Calculated properties

## tetragonal Pt8Cu in I4/mmm, #139
AM05 results
remark: doubtful: it includes the strain energy of another functional's geometry
E_form: -0.04 eV per atom

## triclinic C28H12F4N4O2S2 in P-1, #2, external pressure of 2 GPa
HSE06+D3 results
average volume per atom: 10.1 A^3/atom
experimental value: C28H12F4N4O2S2 (P-1) at ambient pressure: volume = 11.58 Å³/atom (298 K, diffraction)

## monoclinic Na2OsRuF12 in C2, #5
SevenNet-0 (machine-learned potential) results
average volume per atom: 15.7 A^3/atom

## L12 Ni3Ge
SevenNet-l3i5 (machine-learned potential) results
longitudinal wave speed cL in a polycrystal: 5.545 km s⁻¹
polycrystalline transverse sound velocity: 2.756 km s⁻¹
ΘD (elastic): 409.8 K